Calculated properties

r2SCAN+D3(BJ) gives K1 S2 Y1 [#166] a volume of 25.4 Å³ per atom. In experiments on K1 S2 Y1 (R-3m), the volume is 25.54 Å³/atom (293 K, diffraction).
DFT (PBEsol) predicts that CoFe [Cmmm] has a volume of 11.0 Å³ per atom. In experiments on CoFe (Pm-3m), the volume is 11.66 Å³/atom (diffraction).